DFT results

crystal & space group & case & theory & remark & highest zone-center phonon [cm⁻¹] & measured \\
\hline
AsHg$_{2}$I & R3m & - & SevenNet-0 (machine-learned potential) & without LO-TO splitting & 159 & - \\
intermetallic TiTaRu$_{2}$ & P4/mmm & under 2 GPa & r²SCAN & without LO-TO splitting & 275 & - \\
anatase (titanium dioxide) & - & (110) biaxial strain, ε = -2% & Buckingham (force field) & without LO-TO splitting & 846 & unstrained TiO2 (anatase, I41/amd): highest zone-centre phonon 639 cm⁻¹ (powder, Raman) \\
Li2AuCuCd4 & R3m & - & PET-OMAD-S (machine-learned potential) & without LO-TO splitting & 358 & - \\
ordered SnS$_{0.5}$Se$_{0.5}$ & Pmn2$_{1}$ & under 2 GPa & r2SCAN+rVV10 & without LO-TO splitting & 266 & - \\
yttrium niobate & P$\bar{4}$m2 & - & MACE-MPA-0+D3(BJ) (machine-learned potential) & without LO-TO splitting & 647 & YNbO4 (M fergusonite (monoclinic), C2/c): highest zone-centre phonon 832 cm⁻¹ (Raman-active modes only, Raman spectroscopy) \\
Ni$_{2}$InSb (nickel indium antimonide) & Immm & under 8 GPa & GGA-PBE & without LO-TO splitting & 164 & - \\
cubic barium zirconate & Pm$\bar{3}$m & uniaxial [111] strain of -1.2% & PET-MAD-S 1.6 (machine-learned potential) & without LO-TO splitting & 495 & unstrained BaZrO3 (cubic perovskite, Pm-3m): highest zone-centre phonon 520 cm⁻¹ (ceramic, IR spectroscopy) \\
zinc-blende copper(I) chloride & F$\bar{4}$3m & (110) biaxial strain, ε = -0.75% & GGA-PBE & without LO-TO splitting & 142 & unstrained CuCl (F-43m): highest zone-centre phonon 173 cm⁻¹ (single crystal, 80 K, Raman) \\
ThZr$_{2}$O$_{6}$ (thorium zirconium oxide) & C2/m & lattice fixed to that of ThTi$_{2}$O$_{6}$ & GGA-PBEsol & without LO-TO splitting & 799 & - \\
ordered Zr$_{0.75}$Ti$_{0.25}$N & P4/mmm & - & PET-MAD-S 1.6 (machine-learned potential) & without LO-TO splitting & 587 & - \\
ordered Ge$_{0.5}$Si$_{0.5}$O$_{2}$ & F$\bar{4}$3m & lattice fixed to that of HfSiO$_{4}$ & RPBE & without LO-TO splitting & 816 & - \\